Q: What does DFT (PBEsol) give for the (11-20) surface plane of TiCoAl2 (R-3m) (t_film = 6.9 Å)?
A: The mean density of states in a window of roughly ±0.2 eV centred on EF is 1.105 states/eV per atom, the spin polarization near the Fermi level is -16.74 % and the largest atomic spin magnetic moment is 1.181 μ_B.

Task: estimate the BEEF-vdW result for neutral interstitial B (B_i) in WB4 (P63/mmc) (40-atom simulation cell, W-rich chemical potentials) (remark: doubtful: it includes the strain energy of another functional's geometry).
Answer: formation enthalpy 4.07 eV

Task: estimate the r²SCAN+SOC result for the (100) surface plane of AuAg4In (Cmmm) (t_film = 4.1 Å).
Answer: surface energy γ 0.97 J/m^2

Q: What does PET-OMat-S (machine-learned potential) give for the (100) surface plane of PtPd4Cu4 (I4/mmm) (t_film = 8.0 Å)?
A: The surface energy γ is 1.53 J/m^2.

Q: What does DFT (r2SCAN) give for F on the O site (FO) (4-fold site) in FeCu3O6 (Cmmm) (site fraction 1/18) (remark: not the ground state; doubtful)?
A: The mean density of states in a window of roughly ±0.4 eV centred on EF is 0.290 states/eV per atom, the spin polarization near the Fermi level is -43.04 % and the net magnetic moment of the simulation cell (spin only) is 20 μ_B.

Q: What does DFT (r2SCAN) give for the (001) surface plane of Fe2Co3Pt4 (C2/m) (t_film = 15.0 Å)?
A: The net magnetic moment μ is 1.57 μB per atom.

Q: What does r²SCAN+D3(BJ) give for the (110) surface plane of Sc2Zr2Ag (I4/mmm) (t_film = 9.0 Å)?
A: The mean density of states in a window of roughly ±0.2 eV centred on EF is 1.347 states/eV per atom.

Task: estimate the DFT (PBEsol) result for the (010) surface of Pt5NiGeSi2 (Amm2) (11.5 Å film).
Answer: work function φ 5.25 eV

Task: estimate the DFT (PBEsol) result for a neutral vacancy on the Sn sublattice (VSn) (site 2 of 3) in Ba2Au3Sn4Ge (P-4m2) (supercell size: 30 atoms, reference: pure elements).
Answer: formation enthalpy 1.27 eV

Task: estimate the r²SCAN+SOC result for a neutral vacancy on the Au sublattice (VAu) in SrPd3Au2 (P6/mmm) (supercell size: 36 atoms, reference: pure elements) (remark: doubtful: it includes the strain energy of another functional's geometry).
Answer: formation enthalpy 1.39 eV

Q: What does hybrid DFT (HSE06) give for the (110) surface plane of BeTlCl3 (C2/m) (t_film = 13.6 Å)?
A: The surface energy γ is 0.08 J/m^2.

Q: What does rMS-RPBEl give for Mo on the Hf site (MoHf) (8-fold site) in Hf5Si3 (P-31m) (site fraction 1/30)?
A: The mean density of states in a window of roughly ±0.4 eV centred on EF is 0.469 states/eV per atom.

Task: estimate the hybrid DFT (HSE06) result for Ge on the As site (GeAs) (site 6 of 6) in Al7PAs6 (Cm) (site fraction 1/18).
Answer: substitution energy E_sub 2.52 eV

Task: estimate the rMS-RPBEl result for Cd on the Sn site (CdSn) in Ag6SnSb (P4/mmm) (site fraction 1/4) (remark: doubtful).
Answer: mean density of states in a window of roughly ±0.4 eV centred on EF 0.298 states/eV per atom

Task: estimate the DFT (r2SCAN) result for P on the Se site (PSe) (5-fold site) in BaSe3 (Cmcm) (site fraction 1/24).
Answer: a-axis lattice constant 8.404 Å, unit cell dimension b 10.80 Å, lattice constant c 6.041 Å, mean separation between the doped site and its nearest neighbour (NN) 2.193 Å and change in average atomic volume -0.128 %

Q: What does hybrid DFT (HSE06) give for TaNb7C4 (P-1) (long dopant–dopant distance) (remark: doubtful: it includes the strain energy of another functional's geometry)?
A: The E_int of the pair (< 0 for attraction) is 0.001 eV.

Task: estimate the HSE12 result for a (100) film of ScHfSn (approximately 8 Å in thickness, {110}-oriented in the parent tetragonal frame, titanium in place of the outermost scandium).
Answer: theoretical band gap 0.00 eV

Task: estimate the r²SCAN+D3(BJ) result for a sheet of Nb2CSe2 (P-3m1) (2-layer-thick film).
Answer: average distance from each atom to its closest neighbor 2.391 Å, thickness between the outermost atoms 14.94 Å and mean layer spacing 9.043 Å

Q: What does r²SCAN+SOC give for Ta4NbW5 (Cmmm)?
A: The theoretical band gap is 0.00 eV.

Q: What does DFT (PBEsol) give for Ta on the Nb site (TaNb) (site 1 of 2) in Nb2WMo4 (R3m) (site fraction 1/8)?
A: The mean density of states in a window of roughly ±0.4 eV centred on EF is 0.508 states/eV per atom.

Q: What does DFT (PBEsol) give for orthorhombic perovskite ScAlO3?
A: The K0 is 219 GPa.
As measured, ScAlO3 (Pnma) has a bulk modulus of 218 GPa (isothermal equation of state from diffraction to 5.2 GPa).

Task: estimate the hybrid DFT (HSE06) result for neutral antisite Sn on the Te sublattice (SnTe) (site 1 of 3) in Pb5SnSe3Te3 (Cm) (36-atom simulation cell) (remark: doubtful: the k-mesh, or the interpolation on it, may be too coarse).
Answer: net magnetic moment of the simulation cell (spin only) 0.000 μ_B and largest atomic spin magnetic moment 0.000 μ_B

Q: What does DFT (r2SCAN) give for Br on the S site (BrS) in TaNb4Se2S2 (C2/m) (site fraction 1/6)?
A: The a-axis lattice constant is 13.82 Å, the unit cell dimension b is 3.376 Å, the lattice constant c is 9.746 Å, the ⟨dNN⟩ (dopant site, 6-fold coordination) is 2.939 Å and the change in average atomic volume is 1.310 %.

Q: What does hybrid DFT (HSE06) give for the (311) surface plane of L12 AuCu3 (Pm-3m) (t_film = 6.7 Å)?
A: The mean density of states in a window of roughly ±0.2 eV centred on EF is 0.225 states/eV per atom.

Q: What does SCAN+rVV10 give for Rb on the Sr site (RbSr) (site 2 of 2) in Sr3Ti2RuO9 (P-3m1) (site fraction 1/6)?
A: The mean density of states in a window of roughly ±0.4 eV centred on EF is 0.124 states/eV per atom, the spin polarization near the Fermi level is -98.72 %, the net magnetic moment of the simulation cell (spin only) is 5 μ_B and the largest atomic spin magnetic moment is 1.795 μ_B.

Q: What does vdW-DF3-opt2 give for the (110) surface plane of Ir2O2F3 (C2/c) (t_film = 8.7 Å) (remark: doubtful: it includes the strain energy of another functional's geometry)?
A: The surface energy γ is 1.72 J/m^2.

Task: estimate the rVV10 result for Ti2SnS4Te2 (Cm).
Answer: mean density of states in a window of roughly ±0.4 eV centred on EF 0.344 states/eV per atom, isotropic shear modulus μ (Hill approximation) 16.59 GPa, Young's modulus E in the Hill approximation 42.02 GPa, maximum zone-centre phonon frequency ω_max of the modelled cell 336.5 cm⁻¹, enthalpy of mixing ΔH_mix from the C2/m end members Ti3S4Te2 and Sn3S4Te2 46.20 meV per atom and νH 0.267

Task: estimate the DFT (PBEsol) result for a neutral Li interstitial in MgCd6Te7 (Imm2) (28-atom cell).
Answer: theoretical widest DOS gap near the Fermi level EF 0.799 eV and theoretical energy gap between occupied and unoccupied states 0.000 eV

Task: estimate the hybrid DFT (HSE06) result for the (101) surface of MgLa2P2 (P4/mbm) (10.6 Å film).
Answer: ionization potential (IP) 3.11 eV

Task: estimate the DFT (r2SCAN) result for Na on the Ti site (NaTi) in tetragonal SrTiO3 (I4/mcm) (site fraction 1/8).
Answer: net magnetic moment of the simulation cell (spin only) 2.995 μ_B and largest atomic spin magnetic moment 0.271 μ_B

Task: estimate the DFT (PBEsol) result for Ti3Nb3Ge2Si (P-62m).
Answer: stiffness matrix element C33 253.8 GPa, stiffness matrix element C44 107.9 GPa, νH 0.283, longitudinal sound speed in the polycrystalline material 6.525 km s⁻¹, polycrystalline shear wave velocity 3.591 km s⁻¹ and Debye temperature (elastic) 474.0 K

Task: estimate the mBJ result for SnSi2 (Pm).
Answer: theoretical widest DOS gap near the Fermi level EF 0.779 eV and theoretical energy gap between occupied and unoccupied states 0.779 eV